According to DFT-PBEsol, the (1 1 0) surface of TaCuZn₂ (P4/mmm, no. 123) (film thickness 7.9 Å) has a calculated bandgap energy of 0.0 eV. According to evGW@r2SCAN, LiCaInF₆ (P3, no. 143) (remark: doubtful: differences from other cells or methods may come from unequal k-meshes, smearings or other settings) has a calculated bandgap energy of 9.2 eV. At the DFT-PBEsol level, the (0 1 0) surface of Ag₂CdSiS₃Se (Cm, no. 8) (film thickness 7.8 Å) shows a calculated bandgap energy of 1.6 eV. According to DFT (r2SCAN), Sc₃AuIn₂ (P4/mmm, no. 123) has a calculated bandgap energy of 0.0 eV. According to SG4, LaNb2Al4 (I4/mmm) has a calculated bandgap energy of 0.0 eV. At the TASK level, an ultrathin sheet of PtS₂ (P6₃mc, no. 186) (1 layer thick) shows a calculated bandgap energy of 2.3 eV. As measured, PtS2 (1T layered, P-3m1) has a band gap of 1.03 eV (few layers, film, 3.8 nm, 77 K, STS). According to DFT-PBEsol, ordered Hf₀.₅Zr₁.₅TiN₂ (Cm, no. 8) has a calculated bandgap energy of 0.0 eV. According to HISS, the (1 1 0) surface of NbWMo₂ (F4̄3m, no. 216) (film thickness 9.0 Å) has a calculated bandgap energy of 0.0 eV. According to vdW-DF3-opt1, Ta₂Nb₂Pt₅ (Immm, no. 71) has a calculated bandgap energy of 0.0 eV. At the DFT-PBEsol level, MnCo₂Ni₄ (Cm, no. 8) shows a calculated bandgap energy of 0.0 eV. At the HSEsol level, the (001) surface of PuSb (Fm-3m) (12.3 Å film) shows a calculated bandgap energy of 0.0 eV. According to hybrid DFT (HSE06), the (1 0 0) surface of MnAuAg (I4mm, no. 107) (film thickness 8.3 Å) has a calculated bandgap energy of 0.0 eV. At the LAK level, YbPd₅ (P6/mmm, no. 191) (remark: 4f levels left out) shows a calculated bandgap energy of 0.0 eV. According to hybrid DFT (HSE06), Hf2CoNi6 (C2/m) has a calculated bandgap energy of 0.0 eV. According to HSE12s, BaZnSn2 (Cmcm) has a calculated bandgap energy of 0.0 eV. At the TASK level, a (001) surface slab of Mn₄Al₃ (approximately 10 Å thick, {100} in cubic notation) shows a calculated bandgap energy of 0.0 eV. According to HISS, a (101) film of MoCr8 (about 8 Å thick ({310} on the underlying cubic axes), with W for the outermost Cr) has a calculated bandgap energy of 0.0 eV. At the DFT (r2SCAN) level, Ti₃Ir₂Zn₃ (P6̄2m, no. 189) shows a calculated bandgap energy of 0.0 eV. According to HISS, the (0 1 0) surface of Cs₂Se (Fdd2, no. 43) (film thickness 19.2 Å) has a calculated bandgap energy of 2.6 eV. According to DFT (r2SCAN), MoN (Cmcm, no. 63) has a calculated bandgap energy of 0.0 eV. As measured, MoN (P63mc) has a band gap of 0 eV (a metal, no gap). According to DFT-PBEsol, the (1 0 0) surface of Pd₈Al₂Sb (C2/m, no. 12) (film thickness 13.2 Å) has a calculated bandgap energy of 0.0 eV. According to HSE03, Hf8NbC6 (C2/m) has a calculated bandgap energy of 0.0 eV. According to BEEF-vdW, a (100) surface slab of Mg₂Ir₃Zn₆ (approximately 9 Å thick, indexed in the ordered unit cell, with In on the outermost Mg sites) has a calculated bandgap energy of 0.0 eV. At the TM level, Mn4Ir3PtSn4 (P-43m) (remark: not the ground state) shows a calculated bandgap energy of 0.0 eV. At the HSE12 level, the (0 1 0) surface of Y₆C₂PS₃ (C2/m, no. 12) (film thickness 11.3 Å) shows a calculated bandgap energy of 0.0 eV. According to DFT (r2SCAN), ordered Ta₀.₂₅Nb₀.₇₅Rh₃ (Im3̄m, no. 229) has a calculated bandgap energy of 0.0 eV. At the GW (G0W0@r2SCAN) level, Ca₂H₃Br (P3̄m1, no. 164) shows a calculated bandgap energy of 3.8 eV. At the hybrid DFT (HSE06) level, ordered CdSn₀.₅Si₀.₅P₂ (Ama2, no. 40) shows a calculated bandgap energy of 0.2 eV. At the DFT-PBEsol level, the (101̄0) surface of Ti₂Sn (P6₃/mmc, no. 194) (film thickness 16.3 Å) shows a calculated bandgap energy of 0.0 eV. At the hybrid DFT (HSE06) level, the (1 1 0) surface of half-Heusler TaIrGe (film thickness 12.6 Å) shows a calculated bandgap energy of 0.2 eV. In experiments on bulk TaIrGe (cubic half-Heusler (LiAlSi-type), F-43m), the band gap is 1.64 eV (ceramic, 300 K, UV-vis diffuse reflectance). According to WC, Mo₃PtS₄Te₄ (R3m, no. 160) has a calculated bandgap energy of 0.0 eV. According to HISS, Ta4Pt5Zn (P4/mmm) has a calculated bandgap energy of 0.0 eV.